Simulation summary

Task: estimate the DFT-HSE06 result for Ba2InRh3O8 (space group R3m).
Answer: ρ 6.535 g cm⁻³, nearest-neighbor distance averaged over all atoms 2.125 Å, a 6.312 Å, lattice parameter c 18.25 Å and Ba–neighbour distance averaged over the 4 closest atoms 2.583 Å

Q: What does LDA+U give for BaFeO3 (space group Pm-3m) (under biaxial strain of -1.5% in the (001) plane)?
A: The atomic volume is 11.5 Å^3/atom.
Measurements on unstrained BaFeO3 (R3m) find a volume of 13.08 Å³/atom (293 K, diffraction).

Q: What does PET-MAD-S 1.6 (machine-learned potential) give for Sr4CaS5 (space group I4/mmm)?
A: The lowest optical phonon frequency at Γ (imaginary shown as negative) is 55.89 1/cm, the directionally averaged lattice thermal conductivity κL at 300 K is 7.261 W/m-K, the lattice thermal conductivity κ⊥ (normal to c) at 300 K is 8.163 W/m-K and the average lattice thermal conductivity of the isotopically pure crystal at 300 K is 7.315 W/m-K.

Q: What does DFT-r2SCAN give for Ni5AuAg2 (space group Fmm2)?
A: The N(E) within ~0.4 eV of EF is 1.021 states/eV per atom, the DOS spin polarization near EF is -68.34 % and the maximum local spin moment is 0.713 μB.